Computed values

crystal, symmetry, method, result, experimental value
ZrICl, C2/m, r²SCAN+rVV10, density 5.20 g/cm³; energy above competing phases 26 meV/atom; cohesive energy 4.43 eV/atom, -
BaYAgSe3, Cmcm, r²SCAN+rVV10, density 5.92 g/cm³; energy above competing phases -22 meV/atom; cohesive energy 4.79 eV/atom, -
PbNbS2, P-6m2, isotropic Eliashberg theory in r²SCAN, superconducting temperature by isotropic Eliashberg theory in r2SCAN 0.0 K, -
C15 Laves phase BaPt2, -, PBEsol, net magnetic moment 0.00 μB/atom, -
Li2In3, I41/amd, r²SCAN, calculated band gap 0.00 eV, -
LuNi2Ge2, I4/mmm, r²SCAN, density 9.43 g/cm³; energy above competing phases -27 meV/atom; cohesive energy 4.93 eV/atom; states at Fermi level 0.59 per eV per atom, -
SrPbO3, R-3, r²SCAN, mean electron effective mass 0.40 m_e, -
Pb2InI5, I4/mcm, r²SCAN+rVV10, "hole mass in the heaviest direction 1.04 mₑ; holes' distance to the next band at their edge 0.70 eV; electrons' least distance to the next band, among the states near their edge 0.44 eV; holes' least distance to the next band, among the states near their edge 0.15 eV; limited density-of-states mass of the electrons 0.38 mₑ", -
Cs2PdCl5, I4/mmm, r²SCAN+rVV10, formation energy -1.61 eV/atom, -
yellow-phase CsSnI3, Pnma, "r²SCAN+rVV10, averaged at 300 K", mean hole mass 1.07 mₑ, -
TcSiP, C2/m, "PET-OMAD, Reuss's bound at 300 K (on a structure that the potential relaxed and DFT didn't)", Reuss bulk modulus at 300 K by a learned potential 172 GPa, -
HfTiOs2, P4/mmm, r²SCAN, volume 15.9 Å³/atom, -
PdPt4PbGe, P4/mmm, r²SCAN, density 16.49 g/cm³; energy above competing phases -12 meV/atom; cohesive energy 5.10 eV/atom; states at Fermi level 0.15 per eV per atom, -
Li2ZnF4, I-42m, r²SCAN, "electronic permittivity 1.92; lowest optical vibration 135 cm⁻¹; highest vibration at Γ, with the longitudinal shift 651 cm⁻¹; total width of the hyperbolic ranges 157 cm⁻¹; lowest polar vibration 155 cm⁻¹", -
Sr2MgAl3, P63/mmc, r²SCAN, volume 25.1 Å³/atom, -
ThAl3, P63/mmc, r²SCAN, formation energy -0.43 eV/atom, formation enthalpy = -26.7 kcal/mol (298 K)
Ti3Ru4Sb, Im-3m, r²SCAN, volume 14.8 Å³/atom, -
Ga3AlO6, R3, HSE06, calculated least direct gap 5.45 eV, "Al0.5Ga1.5O3 (alloy, monoclinic beta, C2/m): band gap = 5.15 eV (film, XPS energy loss onset)"
LiCaBi, Pnma, r²SCAN+rVV10, formation energy -0.97 eV/atom, -
cubic perovskite AgMgF3, -, r²SCAN, net magnetic moment 0.00 μB/atom, -
MnF4 (manganese(IV) fluoride), I-42d, r²SCAN+U, bulk modulus 2 GPa, -
NaCd2AlO4, I-42m, r²SCAN, calculated band gap 1.76 eV, -
CaN8, P4/mmm, r²SCAN, "highest vibration at Γ, without the longitudinal shift 2385 cm⁻¹; lowest optical vibration -35 cm⁻¹", -
CaP3 (calcium triphosphide), P-1, r²SCAN+rVV10, density 2.76 g/cm³; energy above competing phases -34 meV/atom; cohesive energy 3.98 eV/atom, -